Computed values

| formula | space group | case | functional | ε_s | lab value |
|---|---|---|---|---|---|
| Ba3BPO3 | P63/mmc | +2% biaxial strain in the (0001) plane | DFT (PBEsol) | 18 | - |
| potassium aluminum tetrafluoride | Cmmm, No. 65 | - | DFT (PBEsol) | 5 | - |
| lanthanum scandium oxide | P21/m, No. 11 | - | DFT (PBEsol) | 15 | LaScO3 (Pnma): static permittivity = 30 (298 K) |
| 3C-carborundum | - | - | PW91 | 10 | static permittivity = 9.7 (3C, 300 K) |
| aluminium nitride | F-43m, No. 216 | - | PBE+D3 | 9 | AlN (F-43m): static permittivity = 8.07 (film, from the ellipsometric dielectric function) |
| stishovite (SiO2) | P42/mnm | +1.2% shear strain between [001] and [100] | DFT (PBE) | 12 | unstrained SiO2 (amorphous, fused quartz): static permittivity = 3.78 (at 1 kHz) |
| yttrium indium nitride (Y2InN3) | P-3m1, No. 164 | at p = 5 GPa | DFT (PBEsol) | 39 | - |
| GeSiO4 | P21212, No. 18 | +2.4% biaxial strain parallel to (100), zero out-of-plane strain | DFT (PBEsol) | 14 | - |